DFT results

solid hydrogen peroxide (HO) by MACE-MPA-0+D3(BJ) (machine-learned potential) (remark: without LO-TO splitting) → maximum zone-center phonon frequency (no LO-TO splitting) 3139 cm-1
Ba2Au3Pb [Pmm2], in the Ba2Au3Ge lattice by r2SCAN → frequency of the lowest Γ-point optical mode (negative values denote imaginary frequencies) 25.82 cm-1
Mg2SSe [R-3m] by HISS+SOC → calculated band gap 3.26 eV
CrCo5 [Cmmm] by PBEsol (remark: doubtful) → volumetric mass density 9.305 g/cm³, average nearest-neighbor distance 2.434 Å, a-axis lattice constant 3.455 Å, cell length b 10.35 Å, unit cell dimension c 3.461 Å, average Co-site bond length (12 nearest neighbors) 2.443 Å
Mn2RuC6As6 [P-31m] by PBEsol → formation enthalpy 1.39 eV per atom
Y2S2BrI [Pmm2] by r²SCAN+rVV10 (remark: doubtful) → directionally averaged hole effective mass (harmonic mean) 0.615 m0
Sc4HfNbCo6 [I4/mmm] by HSE06 → cell volume per atom 16.2 A^3/atom
zinc-blende gallium(III) nitride by PET-MAD-S 1.6 (machine-learned potential) → cell volume per atom 11.4 A^3/atom [experiment: GaN (P63mc): volume = 11.52 Å³/atom (diffraction)]
Y2SnN [R-3m] by SevenNet-l3i5 (machine-learned potential) (remark: without LO-TO splitting) → maximum zone-center phonon frequency (no LO-TO splitting) 271 cm-1
Tl2PdHgCl6 [C2/m] by r²SCAN+rVV10 (remark: doubtful) → directionally averaged hole effective mass (harmonic mean) 2.092 m0
Pt5In [P-62m], biaxially strained by -1.6% in the (0001) plane by r²SCAN+SOC → cell volume per atom 15.8 A^3/atom
CdZnAl4O8 [F-43m] by PBEsol (remark: doubtful) → directionally averaged hole effective mass (harmonic mean) 0.886 m0
Ga3NSbAs [Cc] by PET-OMAD-S (machine-learned potential) → isotropic aggregate V_S 2.776 km/s, Debye temperature derived from elastic moduli 339.8 K
F (elemental fluorine) [I4/m] by r²SCAN+D3(BJ) → frequency of the lowest Γ-point optical mode (negative values denote imaginary frequencies) -67.46 cm-1
Cu2ZnSnS4 [I-4] by LDA → cell volume per atom 18.9 A^3/atom [experiment: volume = 20.02 Å³/atom (293 K, diffraction)]
NbCo3Al2 [P4/mmm], P = 20 GPa by LDA → cell volume per atom 10.9 A^3/atom
Cs3LaSc2S6 [Cm] by vdW-DF3-opt1 (remark: doubtful) → electron effective mass 0.67 m0
N [P63/mmc] by HSE06+D3 → volumetric mass density 1.074 g/cm³, average nearest-neighbor distance 1.102 Å [experiment: density = 0.995 g/cm³ (β, hcp, 39 K, X-ray diffraction)]
Y2SiSe [P4/mmm] by LDA → frequency of the lowest Γ-point optical mode (negative values denote imaginary frequencies) 101.3 cm-1
LiCd2InS4 [I-42m] by r2SCAN → directionally averaged hole effective mass (harmonic mean) 0.502 m0
PdIn2SnBi [P3m1] by PBEsol → bulk modulus B 60 GPa
Sc6Co3In2Ga [Cmmm] by r2SCAN → D(E) averaged from about 0.4 eV below to about 0.4 eV above E_F 0.423 states/eV per atom, spin polarization around the Fermi energy 11.73 %, maximum local spin moment 1.558 Bohr magnetons
CaAg2Se4 [I41/a] by WC → formation enthalpy -0.50 eV per atom
Ca2InSbO6 [C2/m] by r2SCAN → a-axis lattice constant 9.688 Å, cell length b 5.649 Å, unit cell dimension c 5.622 Å, volumetric mass density 5.423 g/cm³, average nearest-neighbor distance 2.064 Å, β (conventional cell) 124.8 deg
Zr3ScFe2Pd2 [I4mm] by r2SCAN → D(E) averaged from about 0.4 eV below to about 0.4 eV above E_F 0.735 states/eV per atom, spin polarization around the Fermi energy -4.24 %, Γ-point frequency of the computational cell's topmost phonon branch 245.2 cm-1, maximum local spin moment 1.907 Bohr magnetons, ΔH_mix relative to Zr2FePd (P4/mmm) and Sc2FePd (P4/mmm) -14.48 meV atom⁻¹
Li2HfO3 [Cmmm] by HSE06 → frequency of the lowest Γ-point optical mode (negative values denote imaginary frequencies) 219.2 cm-1
NbCu4 [I4/m] by HSE06 → frequency of the lowest Γ-point optical mode (negative values denote imaginary frequencies) 131.6 cm-1
La3CAs [Pm-3m], in the La3CSb lattice by HSE06 → calculated band gap 0.00 eV
SrCa3O4 [Pm-3m] by PBEsol → cell volume per atom 14.4 A^3/atom
TaRu5 [P-62m] by r2SCAN → c-axis resistivity scaling figure of merit (ρ_0λ) 6.914 10⁻¹⁶ Ω m²
SnPt3Te8 [C2/m] by r²SCAN+D3(BJ)-ATM → D(E) averaged from about 0.4 eV below to about 0.4 eV above E_F 0.325 states/eV per atom
Ga3Al2P4Sb [R3m] by MACE-MPA-0 (machine-learned potential) (remark: without LO-TO splitting) → maximum zone-center phonon frequency (no LO-TO splitting) 428 cm-1